Formula, Space group, Case, measured, Functional, Cell volume per atom [Å³ per atom]
Pt-Co compound Pt7Co4, P-1, -, -, DFT-PBEsol, 13.6
Hf4TiS5Se5, P3m1, +1% biaxial strain in the (0001) plane, -, r2SCAN+D3(BJ), 23.5
Ti2GaC MAX phase, -, -, -, DFT-r2SCAN, 13.6
Co-Ni-Cu compound Co4NiCu3, R-3m, at 5 GPa, -, DFT-PBEsol, 10.6
AgSbSe, Pnma, -0.8% uniaxial strain along [001], -, DFT-HSE06, 29.7
Dy3Li3Si2Ge, P-62m, -, -, DFT-PBEsol, 19.6
Kr, Im-3m, at 1.5 GPa, -, PBEsol+D3(BJ), 36.1
TiPdGe, Pnma, at 5 GPa, "TiPdGe (P-62m) at ambient pressure: volume = 15.52 Å³/atom (293 K, diffraction)", OFR2, 14.8
aluminum antimonide (AlSb), Cm, -, AlSb (F-43m): volume = 28.86 Å³/atom (diffraction), DFT-PBEsol, 24.3
SiGa, I-4m2, -, -, DFT (LDA), 16.3
Rh-Au compound RhAu8, I4/mmm, -1.5% uniaxial strain along [001], -, DFT-PBEsol, 16.6
Sb2Se2Te, R-3m, -1% uniaxial strain along [0001], unstrained Sb2Se2Te (R3m): volume = 28.79 Å³/atom (diffraction), HSE06+D3, 28.5
Cd4As3P5, P1, -, -, PET-OMat-S+D3(BJ) (machine-learned potential), 24.6
SrTlO6Cl, P312, -, -, MACE-MPA-0 (machine-learned potential), 15.0
CrGaB2O6, R-3, +0.75% uniaxial strain along [0001], -, DFT-PBEsol, 8.6
NiAs-type MgS, -, -, MgS (Fm-3m): volume = 17.61 Å³/atom (diffraction), DFT (LDA), 17.0